Benchmark for cubic Na3SbSe4

Lattice constant a. Calculations give 7.489 Å with r2SCAN meta-GGA, 7.567 Å with DFT (PBE), 7.407 Å with DFT (PBEsol) and 7.506 Å with HSE06 hybrid DFT. In the lab it is 7.48 Å (powder XRD) and 7.501 Å (cubic, synchrotron powder XRD).

Volume. Calculations give 25.69 Å³/atom with the RPA on the volume (on PBEsol's orbitals), 25.74 Å³/atom with AFQMC on the volume (with the RPA's size correction and r2SCAN+rVV10's curve), 27.12 Å³/atom with CHGNet 0.3.0 (machine-learned potential), 25.37 Å³/atom with DFT (PBEsol), 25.54 Å³/atom with HSEsol, 24.77 Å³/atom with PBE+D3(BJ), 24.28 Å³/atom with SevenNet-l3i5+D3(BJ) (machine-learned potential), 23.42 Å³/atom with PBEsol+D3(BJ), 23.27 Å³/atom with PET-OMAD-S+D3(BJ) (machine-learned potential), 27.07 Å³/atom with DFT (PBE), 25.38 Å³/atom with PET-OMAD-S (machine-learned potential), 24.35 Å³/atom with DFT-LDA, 26.43 Å³/atom with HSE06 hybrid DFT and 26.34 Å³/atom with r2SCAN meta-GGA. In the lab it is 26.38 Å³/atom (diffraction).